Q: What does DFT (PBEsol) give for cubic Sr2TiSnO6 (space group Fm-3m)?
A: The lattice constant a is 7.955 Å, the density is 5.776 g/cm³, the mean distance to the nearest neighbour is 2.127 Å, the shortest distance from O to its first shell of neighbours is 1.944 Å and the longest distance from O to its first shell of neighbours is 2.033 Å.

Q: What does DFT (PBEsol) give for rhombohedral Cu3Co3O8 (space group R-3m) (remark: doubtful)?
A: The energy of formation is -0.8 eV/atom.

Task: estimate the SevenNet-0 (machine-learned potential) result for trigonal Fe8CuNi3 (space group P-3m1) (remark: without LO-TO splitting).
Answer: top optical phonon 293 cm-1

Q: What does SevenNet-l3i5 (machine-learned potential) give for rhombohedral MgZnO2 (space group R3m) (remark: without LO-TO splitting)?
A: The top optical phonon is 526 cm-1.

Task: estimate the DFT (r2SCAN) result for orthorhombic KMn2F6 (space group Imma).
Answer: largest spin moment on one atom 4.470 μB

Q: What does DFT (PBEsol) give for Cd4Ga2O7 (space group P63/mmc)?
A: The energy of formation is -1.3 eV/atom.

Q: What does HSE03 give for a sheet of SnS (+1.5% biaxial strain in its plane)?
A: The electron affinity is 3.0 eV.

Q: What does PBE+D3(BJ) give for monoclinic GaAlN2O8 (space group C2) (-0.8% biaxial strain in the (001) plane)?
A: The computed band gap is 4.3 eV.

Q: What does DFT (PBE) give for HgCdSe2 (space group P3m1) (at 3 GPa)?
A: The change in volume is -5.760 %.

Q: What does HSE06+D3(BJ) give for a sheet of Al2NCl (+3% biaxial strain in its plane)?
A: The computed band gap is 3.5 eV.

Q: What does DFT (r2SCAN) give for trigonal HgSiN2 (space group P3m1) (at 7.5 GPa)?
A: The volume is 12 Å³/atom.

Q: What does PET-OMat-S (machine-learned potential) give for CdAl7 (space group P4/mmm)?
A: The energy of formation is 0.1 eV/atom.

Q: What does DFT (PBE) give for tetragonal Ca2BiNbO6 (space group P4/mmm)?
A: The density is 5.233 g/cm³, the mean distance to the nearest neighbour is 2.229 Å, the lattice constant a is 4.244 Å, the lattice constant c is 8.421 Å and the mean distance from the Ca site to its 12 nearest neighbours is 2.995 Å.

Task: estimate the DFT (PBE) result for monoclinic Mg2ScGa3O8 (space group Cm) (-1.5% biaxial strain in the (001) plane).
Answer: mean electron mass 0.30 m_e

Q: What does PET-MAD-S 1.6 (machine-learned potential) give for hcp Ti (+1.5% biaxial strain in the (0001) plane)?
A: The volume is 18 Å³/atom.
As measured, unstrained Ti (P63/mmc) has a volume of 17.64 Å³/atom (diffraction).

Q: What does DFT (PBEsol) give for MnP-type NiSi (space group Pnma)?
A: The energy of formation is -0.6 eV/atom.
As measured, it has a formation enthalpy of -86.3 kJ/mol, or -0.447 eV/atom.

Task: estimate the DFT (r2SCAN) result for a sheet of In2TeSe.
Answer: ionization energy 5.4 eV

Task: estimate the HSEsol result for orthorhombic TiWO5 (space group Pmn21) (+1% biaxial strain in the (001) plane).
Answer: computed smallest direct gap 3.346 eV

Task: estimate the PBE+U result for rhombohedral K2CuMn3F12 (space group R-3m).
Answer: energy of formation -2.7 eV/atom

Q: What does DFT (PBE) give for monoclinic Zr2Pd5Zn5 (space group Cm) (-1.6% biaxial strain in the (001) plane)?
A: The lattice constant a is 8.960 Å, the lattice constant b is 5.139 Å, the lattice constant c is 8.872 Å, the density is 8.884 g/cm³, the mean distance to the nearest neighbour is 2.641 Å and the shortest distance from Pd to its first shell of neighbours is 2.494 Å.

Q: What does DFT (PBE) give for orthorhombic FeCoPtNi (space group Pmmm) (+1.5% biaxial strain in the (001) plane)?
A: The computed band gap is 0.0 eV.

Task: estimate the PBE+D3(BJ) result for 4H-ZnS.
Answer: computed smallest direct gap 2.038 eV
As measured, it has a band gap of 3.85 eV (4H).

Q: What does RPBE give for a sheet of SnMoSe4 (+1.6% uniaxial strain in its plane, at right angles to a shortest lattice vector)?
A: The computed band gap is 0.0 eV.

Q: What does SevenNet-l3i5 (machine-learned potential) give for tetragonal TiMoCoAl5 (space group P4/mmm)?
A: The shear modulus (Hill average) is 22.66 GPa, the Young's modulus (Hill average) is 64.24 GPa, the elastic constant C11 is 161.0 GPa, the elastic constant C12 is 159.3 GPa, the elastic constant C13 is 91.08 GPa and the elastic constant C33 is 176.1 GPa.

Q: What does DFT (PBE) give for Y3Sc2AlN6 (space group P3m1)?
A: The lattice constant a is 3.300 Å, the lattice constant c is 16.05 Å, the density is 5.130 g/cm³, the mean distance to the nearest neighbour is 2.305 Å, the shortest distance from Y to its first shell of neighbours is 2.384 Å and the longest distance from Y to its first shell of neighbours is 2.399 Å.

Q: What does PBE0 give for Sn3GeTe4 (space group R3m) (+2.4% biaxial strain in the (10-10) plane, other dimensions held)?
A: The computed band gap is 1.0 eV.

Task: estimate the MACE-MPA-0 (machine-learned potential) result for Pt2S3Se (space group P3m1) (remark: doubtful: it includes the strain energy of another functional's geometry).
Answer: energy of formation -0.3 eV/atom

Task: estimate the DFT (PBEsol) result for monoclinic InAg7S4 (space group C2/m).
Answer: mean electron mass 0.18 m_e

Task: estimate the DFT (r2SCAN) result for Co3Zn2O8 (space group P63mc) (+0.5% biaxial strain in the (0001) plane).
Answer: lattice constant a 5.674 Å, lattice constant c 9.185 Å, density 5.649 g/cm³, mean distance to the nearest neighbour 1.875 Å, shortest distance from Co to its first shell of neighbours 1.819 Å and longest distance from Co to its first shell of neighbours 1.933 Å

Task: estimate the DFT (PBE) result for rhombohedral Er3MnCo5 (space group R-3).
Answer: energy of formation 0.0 eV/atom

Task: estimate the DFT (r2SCAN) result for ZrHfO4 (space group P-4m2) (at 6 GPa).
Answer: computed smallest direct gap 4.970 eV

Q: What does DFT (PBEsol) give for rhombohedral In3Al4P3As4 (space group R3m) (+1.6% biaxial strain in the (0001) plane)?
A: The mean electron mass is 0.08 m_e.